Simulation summary

MgTaPt2 (P4/mmm) by r²SCAN (remark: without LO-TO splitting) -> highest phonon wavenumber at q = 0 (without LO–TO splitting) 298 cm⁻¹
TeAsBr (P6_3mc) by rVV10 (remark: without LO-TO splitting) -> highest phonon wavenumber at q = 0 (without LO–TO splitting) 224 cm⁻¹
W5Ti3 (Pm) by MACE-MPA-0 (machine-learned potential) (remark: without LO-TO splitting) -> highest phonon wavenumber at q = 0 (without LO–TO splitting) 267 cm⁻¹
magnesium nitride (P6_3/mmc), ε_biax = -2.25% in the (0001) plane by r²SCAN (remark: without LO-TO splitting) -> highest phonon wavenumber at q = 0 (without LO–TO splitting) 708 cm⁻¹
Sc3Pd2Ni (P4/mmm), uniaxially strained by -3% along [110], zero transverse strain by MACE-MPA-0 (machine-learned potential) (remark: without LO-TO splitting) -> highest phonon wavenumber at q = 0 (without LO–TO splitting) 223 cm⁻¹
HT-lithium cobalt oxide by GGA-PBEsol (remark: without LO-TO splitting) -> highest phonon wavenumber at q = 0 (without LO–TO splitting) 585 cm⁻¹ [measured: highest zone-centre phonon = 595 cm⁻¹ (rhombohedral layered, Raman spectroscopy)]
zinc-blende cadmium telluride, under uniaxial strain of -0.8% in the [110] direction by PBEsol+D3 (remark: without LO-TO splitting) -> highest phonon wavenumber at q = 0 (without LO–TO splitting) 158 cm⁻¹ [measured: unstrained CdTe (F-43m): highest zone-centre phonon = 141 cm⁻¹ (Raman scattering)]
Al4GaNAs4 (I-4) by PET-OMAD-S (machine-learned potential) (remark: without LO-TO splitting) -> highest phonon wavenumber at q = 0 (without LO–TO splitting) 566 cm⁻¹
MoSi5Sn6 (P3m1) by MACE-MPA-0 (machine-learned potential) (remark: without LO-TO splitting) -> highest phonon wavenumber at q = 0 (without LO–TO splitting) 313 cm⁻¹
Ca2AuP (R3m) by r²SCAN (remark: without LO-TO splitting) -> highest phonon wavenumber at q = 0 (without LO–TO splitting) 267 cm⁻¹
Ti6Nb4CoPd (I4/mmm), ε_biax = +0.5% in the (110) plane by MACE-MPA-0 (machine-learned potential) (remark: without LO-TO splitting) -> highest phonon wavenumber at q = 0 (without LO–TO splitting) 238 cm⁻¹
Sc3C (P6_3/mcm) by SevenNet-0 (machine-learned potential) (remark: without LO-TO splitting) -> highest phonon wavenumber at q = 0 (without LO–TO splitting) 482 cm⁻¹
Tl2CdZnF6 (P4/mmm) by r²SCAN (remark: without LO-TO splitting) -> highest phonon wavenumber at q = 0 (without LO–TO splitting) 492 cm⁻¹
ordered Rb0.5Li0.5GaS2 (I-4), ε_biax = +3% in the (100) plane by r²SCAN (remark: without LO-TO splitting) -> highest phonon wavenumber at q = 0 (without LO–TO splitting) 365 cm⁻¹
FePdCu2 (P4mm), under uniaxial strain of +2% in the [100] direction by EAM (force field) (remark: without LO-TO splitting) -> highest phonon wavenumber at q = 0 (without LO–TO splitting) 259 cm⁻¹
Rb2ZnCl2Br2 (I4/mmm) by MACE-MPA-0 (machine-learned potential) (remark: without LO-TO splitting) -> highest phonon wavenumber at q = 0 (without LO–TO splitting) 179 cm⁻¹
ordered Sn0.1Ge0.3Si0.6 (R3m), (0001) in-plane biaxial strain of +2.4%, no out-of-plane cell relaxation by MACE-MPA-0 (machine-learned potential) (remark: without LO-TO splitting) -> highest phonon wavenumber at q = 0 (without LO–TO splitting) 389 cm⁻¹
HfIr2In (P4/mmm) by PET-OMat-S (machine-learned potential) (remark: without LO-TO splitting) -> highest phonon wavenumber at q = 0 (without LO–TO splitting) 190 cm⁻¹
BSi2As (I-42d), (100) in-plane biaxial strain of +1%, no out-of-plane cell relaxation by GGA-PBEsol (remark: without LO-TO splitting) -> highest phonon wavenumber at q = 0 (without LO–TO splitting) 723 cm⁻¹
RuPt2Zn (I-4m2) by GGA-PBEsol (remark: without LO-TO splitting) -> highest phonon wavenumber at q = 0 (without LO–TO splitting) 222 cm⁻¹
CrCu5 (Cmmm) by r²SCAN (remark: not the ground state; without LO-TO splitting) -> highest phonon wavenumber at q = 0 (without LO–TO splitting) 265 cm⁻¹
Zr5Mo (Cmmm) by GGA-PBEsol (remark: without LO-TO splitting) -> highest phonon wavenumber at q = 0 (without LO–TO splitting) 192 cm⁻¹
YZrCu2 (Amm2) by PET-MAD-S 1.6 (machine-learned potential) (remark: without LO-TO splitting) -> highest phonon wavenumber at q = 0 (without LO–TO splitting) 192 cm⁻¹
TaMn4Ru (F-43m), +1% biaxial strain in the (111) plane by HSE (remark: without LO-TO splitting) -> highest phonon wavenumber at q = 0 (without LO–TO splitting) 382 cm⁻¹
NaLi2BN2 (I4/mmm) by PET-OMAD-S+D3(BJ) (machine-learned potential) (remark: without LO-TO splitting) -> highest phonon wavenumber at q = 0 (without LO–TO splitting) 1723 cm⁻¹
Sn2BiSbSe5 (R3m) by rVV10 (remark: without LO-TO splitting) -> highest phonon wavenumber at q = 0 (without LO–TO splitting) 182 cm⁻¹
TiAg2 (P4/nmm) by r²SCAN (remark: without LO-TO splitting) -> highest phonon wavenumber at q = 0 (without LO–TO splitting) 297 cm⁻¹
Pb2GeSSe2 (Imm2), with the lattice vectors of Pb2SnSSe2 by GGA-PBEsol (remark: without LO-TO splitting) -> highest phonon wavenumber at q = 0 (without LO–TO splitting) 179 cm⁻¹
LiBa2CuBi2 (P-6m2) by GGA-PBEsol (remark: without LO-TO splitting) -> highest phonon wavenumber at q = 0 (without LO–TO splitting) 355 cm⁻¹
lutetium tantalate (Cmcm) by GGA-PBEsol (remark: without LO-TO splitting) -> highest phonon wavenumber at q = 0 (without LO–TO splitting) 902 cm⁻¹
Cd4SnSe2Te3 (R3m) by GGA-PBEsol (remark: without LO-TO splitting) -> highest phonon wavenumber at q = 0 (without LO–TO splitting) 156 cm⁻¹
half-Heusler YNiBi by GGA-PBEsol (remark: without LO-TO splitting) -> highest phonon wavenumber at q = 0 (without LO–TO splitting) 185 cm⁻¹